Calculated properties

| compound | symmetry | system | theory | remark | result | experimental value |
|---|---|---|---|---|---|---|
| IrMoO₅ | Amm2 | -0.8% biaxial strain parallel to (001) | DFT (PBE) | - | near-Fermi-level density of states (DOS, window half-width ≈ 0.2 eV) 0.289 states/eV per atom; strain energy per atom 3.008 meV per atom; mean biaxial stress (tension positive) -4.561 GPa | - |
| YSc₃AlInN₆ | Pmm2 | uniaxial strain ∥ [100]: +1.6% | MACE-MPA-0 (machine-learned potential) | - | strain energy per atom 3.134 meV per atom; uniaxial stress σ (positive in tension) 5.258 GPa | - |
| Ga₂AlP₂As | P3m1 | using the In₂AlP₂As cell parameters | MACE-MPA-0 (machine-learned potential) | - | C44 27.55 GPa | - |
| LiOH | P4/nmm | +1% biaxial strain in the (001) plane | PBE+D3(BJ) | - | unit-cell edge length a 3.541 Å; c-axis lattice parameter 4.016 Å; crystal density 1.579 g/cm^3; mean nearest-neighbour distance 1.298 Å; d_min(H–first shell) 0.970 Å; longest H–neighbour distance in the first coordination sphere 0.970 Å | unstrained LiOH (P4/nmm): density 1.5 g/cm³ (298 K); unstrained LiOH (tetragonal, P4/nmm): a = 3.549, c = 4.334 Å (single crystal, single-crystal neutron diffraction) |
| rock-salt zirconium nitride | Fm-3m | +3% strain along [001], no Poisson relaxation | DFT (r2SCAN) | - | electronic density of states at the Fermi level N(EF) 0.340 states/eV per atom; Fermi-surface average of vF 9.982 10⁵ m/s; strain energy per atom 16.60 meV per atom; uniaxial stress σ (positive in tension) 13.91 GPa | - |
| tantalum pentoxide (Ta₂O₅) | Cmmm | uniaxial strain ∥ [010]: -1% | DFT (PBEsol) | - | cell volume per atom 13.5 Å³/atom | unstrained Ta2O5 (Pmmm): volume 12.73 Å³/atom (diffraction) |
| SnSe2 | - | sheet, +2.4% uniaxial strain in its plane, at right angles to a shortest lattice vector | DFT (r2SCAN) | - | E_vac − E_VBM 6.38 eV | - |
| Au₃CuSn₄ | P2/m | uniaxial strain ∥ [001]: -3% | DFT-LDA | - | cell volume per atom 20.8 Å³/atom | - |
| HgZn₂Sn | F-43m | at p = 3 GPa | DFT (PBEsol) | - | unit-cell edge length a 6.771 Å; crystal density 9.629 g/cm^3; mean nearest-neighbour distance 2.932 Å; d_min(Zn–first shell) 2.932 Å; longest Zn–neighbour distance in the first coordination sphere 2.932 Å; change in cell volume -4.282 % | - |
| ordered Hf₀.₅Ti₀.₅SeTe | - | nanosheet, ε_biax = -2% in plane | DFT (r2SCAN) | - | near-Fermi-level density of states (DOS, window half-width ≈ 0.2 eV) 0.281 states/eV per atom | - |
| Ba₂HfCrO₆ | I4/mmm | - | PBE+U | - | cell volume per atom 13.5 Å³/atom | - |
| Ba₂ZrSnO₆ | P4/mmm | +2.4% biaxial strain parallel to (001) | DFT (r2SCAN) | - | effective mass of electrons 0.31 m₀ | - |
| rock-salt titanium carbide | - | at p = 6 GPa | GFN1-xTB (tight binding) | without LO-TO splitting | ω_max(Γ) 404 cm⁻¹ | - |
| magnesium germanium nitride (MgGeN₂) | P2₁/c | +2% biaxial (010) strain at constant perpendicular cell length | hybrid DFT (HSE06) | - | calculated bandgap energy 3.46 eV | MgGeN2 (Pna21): band gap 4.28 eV (film, optical transmittance) |
| ordered Cd₀.₅Hg₀.₅Te | P3m1 | uniaxial strain ∥ [11-20]: +0.5% | Stillinger-Weber (force field) | without LO-TO splitting | ω_max(Γ) 198 cm⁻¹ | - |
| ordered SrZr₀.₅Hf₀.₅O₃ | P4mm | - | RPBE | doubtful: it includes the strain energy of another functional's geometry | formation enthalpy -3.10 eV atom⁻¹ | - |